DFT results

DFT (r2SCAN) gives CaAgZn2Al (Imm2) (on the lattice of SrAgZn2Al) a density of states N(E) averaged over approximately E_F ± 0.2 eV of 0.475 states/eV per atom, an intraband plasma frequency ω_p (isotropic average) of 6.146 eV and a direction-averaged ρλ of 11.37 10⁻¹⁶ Ω m². BLYP gives ZnLaAsO (R-3m) a harmonic average of the effective mass of holes over crystal directions of 0.362 m_0. rev-vdW-DF2 gives AsSeBr (R3m) a lowest ω_opt(Γ) (< 0 if imaginary) of 88.54 cm-1. PET-MAD-S 1.6 (machine-learned potential) gives InLu2Se (R-3m) an elastic tensor component C44 of 51.74 GPa, an isotropic Poisson ratio (VRH) of 0.311, a longitudinal sound velocity v_l (polycrystalline) of 3.300 km s⁻¹, an isotropic aggregate V_S of 1.728 km s⁻¹ and a Debye temperature from elastic constants of 198.4 K. hybrid DFT (HSE06) predicts that Al3Ca4LiN6 (Im-3m) has a ΔH_f of -0.38 eV/atom. SG4 gives ScY2 (Cmcm) a density of states N(E) averaged over approximately E_F ± 0.4 eV of 1.695 states/eV per atom. DFT (LDA) gives Co4AuSc (F-43m) (remark: doubtful: it includes the strain energy of another functional's geometry) a ΔH_f of -0.20 eV/atom. PET-OMat-S (machine-learned potential) gives Al4Cu2Fe (I4/mmm) a ΔH_f of -0.24 eV/atom. DFT (r2SCAN) gives HfW2Si2C5 (P3m1) (remark: without LO-TO splitting) a highest-frequency Γ mode without LO–TO splitting of 836 cm-1. optB88-vdW predicts that AlSc3O (Pmmm) (lattice fixed to that of Sc3InO) has a density of states N(E) averaged over approximately E_F ± 0.2 eV of 0.597 states/eV per atom. SevenNet-l3i5+D3(BJ) (machine-learned potential) gives CdSbO2F (P2_1/m) (under biaxial strain of -0.5% in the (100) plane) a V/N of 15.6 Å³ per atom. N12-SX gives MoNbSeTe3 (P3m1) (under biaxial strain of -3% in the (0001) plane) a calculated VBM–CBM gap of 0.00 eV. DFT (r2SCAN) predicts that Ga2Mg2BaLi2 (R-3m) (lattice fixed to that of Li2BaMg2Si2) has a bulk resistivity at room temperature of 42.4 uOhm cm. DFT (r2SCAN) gives ReBa2KO6 (Fm-3m) an effective mass of electrons of 0.91 m_0. vdW-DF3-opt1 gives GaAl3N4 (Amm2) a calculated lowest direct bandgap of 3.218 eV. Experiment gives GaAl3N4 (alloy, P63mc) a band gap of 5.2 eV (film, doped, 295 K, photoluminescence). BLYP predicts that InIr2Ti (I4/mmm) has a ΔH_f of -0.53 eV/atom.